Computed values

RbLa7Al4Si4As2Te2 (space group R-3m) by r²SCAN+rVV10 -> bulk elastic modulus 64 GPa
Ca$_{3}$Al$_{2}$Ge$_{3}$O$_{12}$ garnet by r2SCAN meta-GGA -> bulk elastic modulus 155 GPa
SrCa2Cu2ZnSi3 (space group Cmcm) by DFT-LDA -> bulk elastic modulus 70 GPa
Al$_{3}$RuO$_{6}$ (space group R3) by r2SCAN meta-GGA -> bulk elastic modulus 249 GPa
FeTi3O7 (space group P-1) by r2SCAN meta-GGA -> bulk elastic modulus 199 GPa
TaIrSn (space group F-43m) by r2SCAN meta-GGA -> bulk elastic modulus 198 GPa
Nd2SmPa3O12 (space group Imma) by r2SCAN meta-GGA -> bulk elastic modulus 205 GPa
brookite TiO$_{2}$ by r2SCAN meta-GGA -> bulk elastic modulus 215 GPa [observed: TiO2 (rutile, P42/mnm): bulk modulus 209 GPa (from high-pressure experiments)]
Ni$_{4}$Zn$_{2}$AlGe (space group P4/mmm) by DFT (PBEsol) -> bulk elastic modulus 176 GPa
NaTi$_{6}$Ta$_{4}$V$_{3}$NS$_{25}$ (space group P3) by r2SCAN meta-GGA -> bulk elastic modulus 20 GPa
KScHf$_{3}$N$_{5}$ (space group R3m) by r2SCAN meta-GGA -> bulk elastic modulus 172 GPa
BeGa$_{2}$O$_{4}$ (space group Fd-3m) by r2SCAN meta-GGA -> bulk elastic modulus 209 GPa
LaBi$_{7}$Fe$_{6}$(BO$_{3}$)$_{14}$ (space group R-3) by r²SCAN+U -> bulk elastic modulus 127 GPa
NdGeSbO6 (space group P312) by r2SCAN meta-GGA -> bulk elastic modulus 161 GPa
Al$_{2}$(TeO$_{3}$)$_{3}$ (space group P6$_{3}$/m) by r²SCAN+rVV10 -> bulk elastic modulus 46 GPa
LaVO$_{4}$ (space group I4$_{1}$/a) by r²SCAN+U -> bulk elastic modulus 135 GPa [observed: LaVO4 (P21/c): bulk modulus 106 GPa (equation of state)]